Computed values

- Fe6Si6H in P3: r²SCAN net magnetization 0.39 μ_B/atom
- stannic selenide (SnSe2) in #227: r²SCAN volume per atom 27.2 Å3/atom [experiment: SnSe2 (P-3m1): volume = 25.74 Å³/atom (diffraction)]
- LiCu3HfTiO6 in #5: r²SCAN+U crystallographic density D_x 6.01 g/cc, energy relative to competing phases 37 meV atom⁻¹
- Ti2InB2 in P-6m2: r²SCAN volume per atom 12.9 Å3/atom